Within PET-MAD-S 1.6 (machine-learned potential), Pb2SnS2Se (I4/mmm) is found to have an elastic stiffness constant C44 of 13.44 GPa, a Poisson's ratio (Voigt–Reuss–Hill average) of 0.297, a vL (polycrystal) of 3.550 km/s, a shear sound speed (polycrystalline) of 1.906 km/s and an elastic Debye temperature θD of 211.4 K.

Within WC, NiAs-type magnesium selenide is found to have a mean atomic volume of 20.8 A^3/atom.

Within HISS, tetragonal Sr4As2N (I4/mmm) (cell parameters taken from Sr4Au2N) is found to have an electronic density of states near the Fermi level (within about 0.2 eV) of 0.642 states/eV per atom.

Within MS2, cubic MoSi (Pm-3m) is found to have a formation energy of 0.03 eV/atom.

monoclinic CoCu2SiS4 (Pc) was studied in r²SCAN+rVV10 (remark: not the ground state; doubtful), where its harmonic mean of the directional hole effective masses equals 0.751 m0.

Cu2HgSiSe4 (I-42m) was studied in HSE06, where its computed minimum vertical band gap equals 0.935 eV.

monoclinic CdZn2BeSeTe3 (Pm) was studied in AM05+U, where its computed E_gap equals 1.02 eV.

Within r²SCAN+SOC, rhombohedral Sn4Cu2Ag (R-3m) is found to have a formation energy of 0.07 eV/atom.

Within HISS+SOC, tetragonal NbHf2C2N (I4mm) is found to have a computed E_gap of 0.00 eV.

Within PBEsol, cubic trimanganese silicide (Pm-3m) (cell parameters taken from Mn3Ge) is found to have an electronic density of states near the Fermi level (within about 0.2 eV) of 1.089 states/eV per atom, a Fermi-surface average of vF of 1.839 10⁵ m/s, a spin polarization near the Fermi level of 62.52 % and a largest single-site spin moment (m_max) of 1.675 μB. Experiment gives unstrained Mn3Si (Fm-3m) an ordered moment of 0.19 μB (single crystal, for Mn, single-crystal neutron diffraction).

HgGaAlS3Se (P1) (-3% biaxial strain in the (010) plane, other dimensions held) was studied in HSE06, where its computed minimum vertical band gap equals 2.642 eV.

Within HSE06, trigonal Mo5S2Se6Te2 (P3m1) (remark: doubtful: it includes the strain energy of another functional's geometry) is found to have a formation energy of -0.37 eV/atom.

tetragonal ZrInTe (P4/nmm) was studied in MACE-MPA-0 (machine-learned potential) (remark: doubtful: it relaxed to a cell whose proportions differ from the given one's by over 8%; without LO-TO splitting), where its maximum zone-center phonon frequency (no LO-TO splitting) equals 194 1/cm.

orthorhombic Pt3PdS4 (Fmmm) was studied in TM, where its formation energy equals -0.34 eV/atom.

Within r²SCAN+rVV10, ε-molybdenum trioxide is found to have a smallest first-neighbour distance of oxygen of 1.670 Å and a maximum first-shell bond length around oxygen of 1.939 Å.

orthorhombic Ti2CuSbP2 (Pmm2) was studied in r²SCAN, where its electronic density of states near the Fermi level (within about 0.4 eV) equals 0.642 states/eV per atom, its maximum zone-centre phonon frequency ω_max of the modelled cell equals 319.0 1/cm and its mixing enthalpy with respect to P-4m2 CuTi2Sb3 and P-4m2 CuTi2P3 equals 91.56 meV atom⁻¹.

Within rev-vdW-DF2, rhombohedral ordered Ge0.1Si0.9 (R3m) is found to have a computed E_gap of 0.54 eV.

orthorhombic ordered Si0.5Ge0.5 (Pmma) (biaxial ε∥ = +4.5%, (010) plane) was studied in r²SCAN, where its maximum first-shell bond length around silicon equals 2.457 Å and its lattice strain Δd/d0 of the (010) planes equals -1.568 %.

NbMoS3Se (P3m1) (+1.5% uniaxial strain along [11-20]) was studied in rVV10, where its mean atomic volume equals 20.1 A^3/atom.

monoclinic SnZrCa2N4 (P2/m) (at 4 GPa) was studied in PBEsol (remark: without LO-TO splitting), where its maximum zone-center phonon frequency (no LO-TO splitting) equals 623 1/cm.

orthorhombic manganese sulfide (Cmc2_1) was studied in r²SCAN, where its net magnetic moment μ equals 0.00 μB per atom.

Within r²SCAN, triclinic CdAgLiSiSe3Te (P1) (remark: without LO-TO splitting) is found to have a maximum zone-center phonon frequency (no LO-TO splitting) of 414 1/cm.

Within r²SCAN, orthorhombic NiPtGeSi (Pmm2) is found to have a formation energy of -0.31 eV/atom.

Within PBEsol, monoclinic Ca2BaCs2Se4 (C2/m) is found to have a direction-averaged optical dielectric constant of 4.249 and a static refractive index n(0) averaged over directions of 2.061.

orthorhombic lanthanum tantalate (uniaxial [010] strain of +2%, laterally clamped) was studied in r²SCAN, where its strain energy Es equals 2.497 meV atom⁻¹ and its uniaxial stress (tension positive) equals 2.830 GPa.

Within PBEsol, orthorhombic AlCoRu (Cmcm) (biaxial ε∥ = -1.6%, (001) plane) is found to have a net magnetic moment μ of 0.60 μB per atom.

Within PET-OMat-S+D3(BJ) (machine-learned potential), monoclinic GaHg2AgSe3S (Cm) is found to have a formation energy of -0.30 eV/atom.

monoclinic HfSe2Br2 (C2/m) was studied in HSE06+D3, where its lowest optical phonon frequency at Γ (imaginary shown as negative) equals 51.77 1/cm.

orthorhombic SnSrO2 (Pmmn) was studied in PBEsol, where its mean atomic volume equals 20.4 A^3/atom.

Within r²SCAN, tetragonal tungsten digermanide (I4/mmm) (uniaxially strained by -1% along [110]) is found to have an average lateral strain of 0.149 %.

Within PBEsol, tetragonal NiMnTiHf (P4mm) is found to have an elastic Debye temperature θD of 335.9 K.

Within LDA, rhombohedral Sc2GeO4 (R-3m) is found to have a formation energy of -2.33 eV/atom.